{"formula": "RbLuS₂", "sg": "R3̄m", "observed": "RbLuS2 (R-3m): optical gap = 4.0 eV (at room temperature, from photoluminescence excitation spectra, on an Eu-doped single crystal)", "xc": "HSE06@PBE", "calculated band gap [eV]": 3.40}